* InGaO3 (Cmc21): rev-vdW-DF2 average electron effective mass 0.21 mₑ
* LiAuH₂ (R3̄m): r2SCAN meta-GGA average electron effective mass 0.11 mₑ
* CaRhCoP₂ (I4̄m2), at p = 4 GPa: r2SCAN meta-GGA electronic density of states near the Fermi level (within about 0.2 eV) 0.443 states/eV per atom, spin polarization near the Fermi level 25.48 %, largest local spin magnetic moment μ_spin 1.022 μ_B
* SrMg2PbTe4 (P2/m): DFT (PBEsol) (remark: doubtful) average electron effective mass 0.21 mₑ
* BaAg₂MnO₄ (I222): r2SCAN meta-GGA net spin moment 0.38 μ_B/atom
* PuS (P6₃/mmc), wurtzite-type initial configuration: SevenNet-0 (machine-learned potential) energy relative to the Pm3̄m phase 62.39 meV atom⁻¹
* MgCdPd₄Ga₂ (P4/mmm): MACE-MPA-0 (machine-learned potential) lowest q = 0 optical phonon frequency ν_opt (minus sign if imaginary) 80.94 1/cm
* cubic double perovskite Ba₂YNbO₆, (001) plane strained biaxially by +1.6%: DFT (PBEsol) volume 15.2 Å³/atom [lab value: unstrained Ba2YNbO6 (Fm-3m): volume 14.99 Å³/atom (diffraction)]
* Pb₃LaSe₄ (Cmmm): DFT (PBEsol) electronic density of states near the Fermi level (within about 0.2 eV) 0.385 states/eV per atom
* SrPdIn₃Ga (Cm): r2SCAN meta-GGA minimum distance from Pd to its nearest neighbors 2.526 Å, distance from palladium to the furthest atom in its first coordination sphere 2.831 Å
* ScOF (Pmmn): HSE06+D3(BJ) (remark: doubtful) average electron effective mass 1.76 mₑ
* Mg₄Pd₂GaAl (P6̄2m): r2SCAN meta-GGA volume 17.9 Å³/atom